DFT results

[DFT-PBE] ordered Ga0.5Al0.5As (space group P3m1): lowest ω_opt(Γ) (< 0 if imaginary) = 63.30 cm⁻¹
[PET-MAD-S 1.6 (machine-learned potential)] S5TaV (space group I4mm) (remark: without LO-TO splitting): highest phonon wavenumber at q = 0 (without LO–TO splitting) = 464 cm⁻¹
[PET-OMat-S (machine-learned potential)] Fe9CoPtPd (space group Pm): bulk modulus B_0 = 163 GPa
[DFT-PBE] TiSi2 (titanium disilicide) (space group Immm): lowest ω_opt(Γ) (< 0 if imaginary) = 200.8 cm⁻¹
[DFT-PBEsol] CuAu-ordered Ga2AsSb (space group P-4m2): E_f = -0.19 eV atom⁻¹
[DFT-PBE] Y2O2Te (yttrium oxytelluride) (space group I4/mmm): total (electronic + ionic) dielectric constant = 26.8
[DFT (LDA)] α-gallium(III) phosphate (space group P3121): volume per atom = 12.3 A^3/atom [measured: volume = 12.60 Å³/atom (173 K, diffraction)]
[DFT-r2SCAN] NaCl-type boron monoarsenide: volume per atom = 12.2 A^3/atom [measured: BAs (F-43m): volume = 13.63 Å³/atom (diffraction)]
[DFT-PBEsol] Sn2S3Se, sheet: a = 3.686 angstrom, b-axis length = 6.376 angstrom, mean nearest-neighbor separation = 2.592 angstrom, thickness t measured between outermost atomic centres = 3.095 angstrom
[GFN1-xTB (tight binding)] alpha-titanium (space group P63/mmc), +1.5% (0001) biaxial strain: energy difference ΔE with respect to the unstrained lattice = 7.806 meV per atom, mean in-plane normal stress in the tension-positive convention = 3.667 GPa
[DFT-PBEsol] AuLaO2 (space group R-3m), pressure: 10 GPa: total (electronic + ionic) dielectric constant = 11.9
[GFN1-xTB (tight binding)] Mo3S8Sn (space group Imm2): theoretical VBM–CBM gap = 0.00 eV
[HSE06@PBE] Cd2HgS4Zn (space group P3m1), +1.6% biaxial strain parallel to (0001), zero out-of-plane strain: theoretical VBM–CBM gap = 1.52 eV
[RPBE] bcc vanadium metal: volume per atom = 13.9 A^3/atom [measured: volume = 13.89 Å³/atom (diffraction)]
[DFT-PBE] ZrW2 (space group Fd-3m), -1.2% biaxial strain in the (001) plane (remark: without LO-TO splitting): highest phonon wavenumber at q = 0 (without LO–TO splitting) = 262 cm⁻¹
[DFT-PBE] BaZnF4 (barium zinc fluoride) (space group R-3m): volume per atom = 15.8 A^3/atom [measured: BaZnF4 (Cmc21): volume = 14.87 Å³/atom (200 K, diffraction)]
[GW (G0W0@PBE)] GaIn2P3 (space group Imm2), applied [010]–[001] shear of +6.75%: theoretical direct band gap = 1.233 eV
[DFT-PBEsol] NiSi2 (nickel disilicide) (space group P-3m1): volume per atom = 12.4 A^3/atom [measured: NiSi2 (Fm-3m): volume = 13.17 Å³/atom (diffraction)]
[PBE+D3(BJ)] H4Mg3O5 (space group P-3m1), +0.8% [1-100] uniaxial strain: theoretical VBM–CBM gap = 4.05 eV
[DFT-PBE] GaMn (space group Pm-3m): E_f = -0.04 eV atom⁻¹
[PBE+D3(BJ)] Al4S2SeTe (space group P3m1): bulk modulus B_0 = 31 GPa
[revTPSS] Co9TaTiW (space group P3m1) (remark: doubtful: it includes the strain energy of another functional's geometry): E_f = -0.20 eV atom⁻¹
[PET-OMAD-S (machine-learned potential)] C3Nb3Y (space group P-6m2), +3% biaxial strain parallel to (0001), zero out-of-plane strain (remark: doubtful: it relaxed to a cell whose proportions differ from the given one's by over 8%): energy difference ΔE with respect to the unstrained lattice = 31.82 meV per atom, mean in-plane normal stress in the tension-positive convention = 10.17 GPa
[DFT-PBEsol] cinnabar-type mercury(II) telluride, -2% (0001) biaxial strain (remark: doubtful: the gap is so narrow that the bands may be crossed or inverted): theoretical direct band gap = 0.513 eV [measured: unstrained HgTe (F-43m): band gap = 0 eV (a semimetal, at an unstated temperature)]
[DFT-PBE] Ge3Si2Sn (space group Cm), ordered variant in Imm2: volume per atom = 24.3 A^3/atom
[DFT (LDA)] rock-salt ZnO (space group Fm-3m), +1% biaxial strain in the (111) plane: energy difference ΔE with respect to the unstrained lattice = 1.902 meV per atom, mean in-plane normal stress in the tension-positive convention = 3.302 GPa
[PBE+D3(BJ)] SbSe4V (space group P-6m2), +1% (11-20) biaxial strain: theoretical VBM–CBM gap = 0.00 eV
[revPBE] ordered AlAs0.25Sb0.75 (space group P-4m2), cell parameters taken from Ga4AsSb3: theoretical VBM–CBM gap = 0.95 eV
[GFN1-xTB (tight binding)] Mo2Se8TaW (space group P-6m2), -1.6% (0001) biaxial strain: volume per atom = 18.8 A^3/atom
[DFT-PBEsol] AsGa5P3Sb (space group Cm) (remark: doubtful: it relaxed to a cell whose proportions differ from the given one's by over 8%): E_f = -0.28 eV atom⁻¹
[DFT-PBEsol] HfSnS4, sheet, on the lattice of HfSnSe4: mean nearest-neighbor separation = 2.560 angstrom, thickness t measured between outermost atomic centres = 2.801 angstrom, ⟨d_NN⟩ (S site, 3-fold coordination) = 2.587 angstrom
[DFT-r2SCAN] SrPbTi2O6 (space group P4/mmm), +1.2% biaxial strain in the (001) plane: volume per atom = 12.2 A^3/atom